Q: What does DFT-HSE06 give for cubic ordered Zr<sub>0.75</sub>Ti<sub>0.25</sub>O<sub>2</sub> (P-43m)?
A: The atomic volume is 10.8 A^3/atom.

Q: What does MACE-MPA-0 (machine-learned potential) give for rhombohedral WO<sub>3</sub> (tungsten(VI) oxide) (R-3c)?
A: The atomic volume is 14.2 A^3/atom.
Experiment gives WO3 (P21/c) a volume of 13.24 Å³/atom (diffraction).

Task: estimate the PET-OMat-S (machine-learned potential) result for Co4NiCu3 (R-3m) (+1% biaxial strain in the (10-10) plane).
Answer: atomic volume 11.3 A^3/atom

Q: What does DFT-PBEsol give for Ca2HgO2I2 (C2/m)?
A: The atomic volume is 23.3 A^3/atom.

Q: What does DFT-r2SCAN give for LiLuCl4 (I41/a)?
A: The atomic volume is 21.8 A^3/atom.

Q: What does TM give for tetragonal Pt3 Sb4 Sr2 Zr1 (P-4m2) (-2.4% biaxial strain in the (001) plane)?
A: The atomic volume is 23.3 A^3/atom.

Task: estimate the r2SCAN+rVV10 result for orthorhombic Ge2 S3 (Pnma).
Answer: atomic volume 20.6 A^3/atom

Task: estimate the SevenNet-0 (machine-learned potential) result for rhombohedral Cd3 Hg2 S4 Te1 (R3m) (+2.25% biaxial strain in the (10-10) plane).
Answer: atomic volume 28.8 A^3/atom

Q: What does rev-vdW-DF2 give for VMo2TaSe8 (P3m1)?
A: The atomic volume is 20.8 A^3/atom.

Task: estimate the MACE-MPA-0 (machine-learned potential) result for tetragonal Co2 Ga2 Ir1 Mn2 Pd1 (P-4m2).
Answer: atomic volume 13.3 A^3/atom

Task: estimate the PET-MAD-S 1.6 (machine-learned potential) result for rhombohedral Cu1 In5 S2 Se6 (R3m).
Answer: atomic volume 24.5 A^3/atom

Task: estimate the DFT-HSE06 result for orthorhombic Nb1 V5 (Cmmm) (-0.5% biaxial strain in the (001) plane).
Answer: atomic volume 13.9 A^3/atom

Q: What does DFT-r2SCAN give for rhombohedral LAO (+2% biaxial strain in the (10-10) plane)?
A: The atomic volume is 11.2 A^3/atom.
Experiment gives unstrained LaAlO3 (R-3c) a volume of 10.85 Å³/atom (diffraction).

Q: What does EAM (force field) give for tetragonal Ag8 Ta1 (I4/mmm)?
A: The atomic volume is 17.7 A^3/atom.

Q: What does PET-MAD-S 1.6 (machine-learned potential) give for orthorhombic Al1 In4 P3 Sb2 (Imm2) (at 8 GPa)?
A: The atomic volume is 25.1 A^3/atom.

Q: What does DFT-PBEsol give for 10H-zinc sulphide (P6<sub>3</sub>mc)?
A: The atomic volume is 19.2 A^3/atom.
Experimentally, it has a volume of 19.76 Å³/atom (10-layer polytype, diffraction).

Q: What does PET-OMat-S (machine-learned potential) give for cubic Co4 Ir1 Zr1 (F-43m) (+0.5% uniaxial strain along [001])?
A: The atomic volume is 13.0 A^3/atom.

Task: estimate the DFT-PBEsol result for tetragonal Ga4 Li3 Mg1 (P-4m2).
Answer: atomic volume 16.1 A^3/atom

Q: What does DFT-PBEsol give for MnAgF6 (R-3)?
A: The atomic volume is 12.6 A^3/atom.

Q: What does DFT (LDA) give for tetragonal Fe3 Pt1 (P4/mmm)?
A: The atomic volume is 12.0 A^3/atom.
Measurements on Fe3 Pt1 (Pm-3m) find a volume of 12.97 Å³/atom (diffraction).

Task: estimate the DFT-PBEsol result for tetragonal ZnO (zinc oxide) (I4/m).
Answer: atomic volume 14.1 A^3/atom
In experiments on ZnO (P63mc), the volume is 11.90 Å³/atom (298 K, diffraction).

Q: What does DFT-PBEsol give for double perovskite Ba<sub>2</sub>MgMoO<sub>6</sub>?
A: The atomic volume is 13.1 A^3/atom.

Task: estimate the r2SCAN+D3(BJ) result for monoclinic C<sub>26</sub>H<sub>20</sub>N<sub>2</sub>O<sub>4</sub>S<sub>4</sub> (C2/c).
Answer: atomic volume 10.7 A^3/atom
As measured, C26H20N2O4S4 (C2/c) has a volume of 11.32 Å³/atom (293 K, diffraction).

Task: estimate the PET-OMat-S (machine-learned potential) result for tetragonal Al5 Cu4 Ni1 (P4/mmm).
Answer: atomic volume 12.9 A^3/atom

Task: estimate the SevenNet-0 (machine-learned potential) result for hexagonal Al1 Co1 S7 Y3 (P6<sub>3</sub>).
Answer: atomic volume 20.4 A^3/atom

Q: What does PET-OMat-S (machine-learned potential) give for PtPdSn4 (P4/mmm)?
A: The atomic volume is 23.5 A^3/atom.

Q: What does DFT-PBEsol give for triclinic Ge1 O12 Si3 Zn4 (P-1)?
A: The atomic volume is 8.6 A^3/atom.

Q: What does DFT-PBEsol give for trigonal C5 Mo1 Sn4 (P3m1)?
A: The atomic volume is 15.3 A^3/atom.

Q: What does SevenNet-0 (machine-learned potential) give for tetragonal Cd3 Mg2 Se1 Te4 (I4mm)?
A: The atomic volume is 27.1 A^3/atom.

Task: estimate the MACE-MPA-0 (machine-learned potential) result for tetragonal Au2 O4 Sc1 (I4<sub>1</sub>/a).
Answer: atomic volume 12.2 A^3/atom

Q: What does r2SCAN+D3(BJ) give for cubic N1 S2 (Im-3)?
A: The atomic volume is 20.5 A^3/atom.

Q: What does DFT-PBEsol give for monoclinic C4 Si1 Ta2 Zr4 (C2/m) (at 2 GPa)?
A: The atomic volume is 14.1 A^3/atom.